BLYP predicts that Ba3GeS5 in Pnma has an E_form of -1.66 eV atom⁻¹.
PBE0 gives delafossite silver indium oxide a theoretical bandgap energy of 2.34 eV. Experimentally, AgInO2 (R-3m) has a band gap of 1.92 eV (α, delafossite).
revPBE+D3 gives rock-salt LaS in Fm-3m a cell parameter a of 5.793 Å. As measured, it has a = 5.84 Å (rock-salt).
PBE+D3 predicts that stannite copper cadmium tin selenide in I-42m has a mean atomic volume of 24.3 Å³/atom. In the lab, it shows a volume of 24.26 Å³/atom (diffraction).